LiErS$_2$ (space group R$\bar{3}$m, no. 166) | DD-RSH-CAM (remark: 4f levels left out) | calculated band gap: 3.35 eV
CdGa$_2$O$_4$ (space group Imma, no. 74) | r2SCAN meta-GGA | calculated band gap: 1.38 eV; vs experiment: CdGa2O4 (Fd-3m): band gap 3.5 eV (powder, diffuse reflectance)
CoAs$_2$O$_6$ (space group P$\bar{3}$1m, no. 162) | r2SCAN+U | calculated band gap: 3.16 eV
Ca$_2$CdAs$_2$ (space group Cm, no. 8) | r2SCAN+rVV10 | calculated band gap: 1.16 eV; vs experiment: band gap 1.0 eV (UV/vis absorption)
alpha-Bi2O3 (space group P21/c) | HSE06 hybrid DFT | calculated band gap: 3.37 eV; vs experiment: band gap 2.8 eV (approximate)
ZrSn$_4$Se$_6$ (space group C2/m, no. 12), spin polarization neglected | r2SCAN+rVV10 | calculated band gap: 0.46 eV
TaNiSi (space group Pnma, no. 62) | r2SCAN meta-GGA | calculated band gap: 0.00 eV
MgHgSi$_2$As$_4$ (space group I$\bar{4}$, no. 82) | G0W0 with spin-orbit coupling | calculated band gap: 1.60 eV
NaGaTe2 (space group I4/mcm), start: r²SCAN | GW (G₀W₀@r2SCAN) | calculated band gap: 1.26 eV
AlSb$_2$S$_4$Br (space group C2/m, no. 12) | HSE06 hybrid DFT | calculated band gap: 1.95 eV
AlGeTe (space group R$\bar{3}$m, no. 166) | HSE06 hybrid DFT | calculated band gap: 1.14 eV
SrMg(CO$_3$)$_2$ (space group R$\bar{3}$, no. 148) | HSE06 hybrid DFT | calculated band gap: 7.06 eV
CsGdS4 (space group P4/nbm) | HSE06 hybrid DFT | calculated band gap: 2.10 eV
KMnI$_3$ (space group P2$_1$/c, no. 14) | HSE06 hybrid DFT | calculated band gap: 4.59 eV
Co$_4$InGe$_3$ (space group R3, no. 146) | r2SCAN meta-GGA | calculated band gap: 0.00 eV
Zn$_3$Ga$_2$Te$_6$ (space group C2, no. 5) | HSE06 hybrid DFT | calculated band gap: 1.52 eV; vs experiment: Zn3Ga2Te6 (alloy, F-43m): band gap 1.53 eV (300 K, handbook value)
LiCu$_2$TaSe$_4$ (space group P$\bar{4}$2m, no. 111) | HSE06 with spin-orbit coupling | calculated band gap: 2.33 eV
Ti$_2$MoCd (space group P4/mmm, no. 123) | r2SCAN meta-GGA | calculated band gap: 0.00 eV
LiYAsH (space group P4/nmm, no. 129) | HSE06 hybrid DFT | calculated band gap: 0.00 eV
CaB$_2$C$_6$ (space group Fmm2, no. 42) | HSE06 hybrid DFT | calculated band gap: 1.04 eV
RbLiHgS$_2$ (space group I$\bar{4}$m2, no. 119) | DD-RSH-CAM with spin-orbit coupling | calculated band gap: 2.76 eV
Ba$_2$HBr$_2$F (space group P4/nmm, no. 129) | HSE06 hybrid DFT | calculated band gap: 4.62 eV
c-BP | HSE06 hybrid DFT | calculated band gap: 1.95 eV; vs experiment: band gap 2.0 eV (zinc blende)
KCu$_2$TaSe$_4$ (space group Ama2, no. 40) | HSE06 with spin-orbit coupling | calculated band gap: 2.47 eV
CdIn2GeN4 (space group I-42m) | r2SCAN+rVV10 | calculated band gap: 0.44 eV
Na$_3$AlH$_6$ (space group P2$_1$/c, no. 14) | HSE06 hybrid DFT | calculated band gap: 4.11 eV
Zn$_2$PN$_3$ (space group Cmc2$_1$, no. 36) | HSE06 hybrid DFT | calculated band gap: 4.17 eV; vs experiment: band gap 4.2 eV (powder, N K-edge X-ray emission and absorption spectroscopy)
TiW$_7$ (space group Im$\bar{3}$m, no. 229) | r2SCAN meta-GGA | calculated band gap: 0.00 eV
Tl$_2$BaTe$_2$ (space group R$\bar{3}$m, no. 166) | DD-r2SCANH with spin-orbit coupling | calculated band gap: 1.80 eV
Ba2PbO3 (space group P21/c) | HSE06 hybrid DFT | calculated band gap: 3.51 eV
Ba$_2$Sc$_2$O$_5$ (space group Pbam, no. 55) | r2SCAN+rVV10 | calculated band gap: 3.08 eV
Te2Br2Cl2 (space group P1) | r2SCAN+rVV10 | calculated band gap: 1.64 eV